Computed values

cubic Mg4ScSr (space group F-43m), +2.4% uniaxial strain parallel to [110]
functional: DFT-HSE06
remark: without LO-TO splitting
highest zone-center phonon frequency: 313 cm-1

hexagonal CSbSc2 (space group P63/mmc)
functional: DFT-HSE06
remark: without LO-TO splitting
highest zone-center phonon frequency: 533 cm-1

BaSrLaRuO6 (space group R3), +1.5% uniaxial strain along [11-20]
functional: MACE-MPA-0 (machine-learned potential)
remark: not the ground state; without LO-TO splitting
highest zone-center phonon frequency: 691 cm-1

tetragonal BeHg4Se5 (space group I-4)
functional: DFT-PBEsol
remark: without LO-TO splitting
highest zone-center phonon frequency: 449 cm-1

rhombohedral Cl3GeH4N (space group R3), at a pressure of 0.5 GPa
functional: PBEsol+D3(BJ)
remark: without LO-TO splitting
highest zone-center phonon frequency: 3281 cm-1

orthorhombic Co2Fe3Ni (space group Cmmm), using the Fe3PtCo2 cell parameters
functional: DFT-PBEsol
remark: without LO-TO splitting
highest zone-center phonon frequency: 266 cm-1

NiSe (space group R-3m), on the lattice of NiTe
functional: DFT (LDA)
remark: without LO-TO splitting
highest zone-center phonon frequency: 270 cm-1

tetragonal Ba2O4Si (space group I4/mmm)
functional: r2SCAN+D3(BJ)
remark: without LO-TO splitting
highest zone-center phonon frequency: 698 cm-1
measured: Ba2O4Si (Pnma): highest zone-centre phonon = 910 cm⁻¹ (powder, Raman)

cubic Cu4InMg (space group F-43m)
functional: DFT-PBEsol
remark: without LO-TO splitting
highest zone-center phonon frequency: 314 cm-1

rock-salt ZnO (space group Fm-3m), -0.5% uniaxial strain along [111]
functional: DFT-r2SCAN
remark: without LO-TO splitting
highest zone-center phonon frequency: 243 cm-1
measured: unstrained ZnO (P63mc): highest zone-centre phonon = 551.7 cm⁻¹ (single crystal, 10 K, inelastic neutron scattering)

trigonal HfSe3TeZr (space group P3m1)
functional: rVV10
remark: without LO-TO splitting
highest zone-center phonon frequency: 236 cm-1

rhombohedral Sc2SeSn (space group R-3m)
functional: DFT-r2SCAN
remark: doubtful: it relaxed to a cell whose proportions differ from the given one's by over 8%; without LO-TO splitting
highest zone-center phonon frequency: 240 cm-1

Bi2Te3-type In2Te3
functional: optB88-vdW
remark: without LO-TO splitting
highest zone-center phonon frequency: 139 cm-1

La2PtCu (space group Amm2)
functional: MACE-MPA-0 (machine-learned potential)
remark: without LO-TO splitting
highest zone-center phonon frequency: 116 cm-1

In2PbF4 (space group I4/mmm)
functional: rVV10
remark: without LO-TO splitting
highest zone-center phonon frequency: 317 cm-1

rhombohedral HfS6Sn2 (space group R-3), at a pressure of 1 GPa
functional: r2SCAN+D3(BJ)
remark: without LO-TO splitting
highest zone-center phonon frequency: 336 cm-1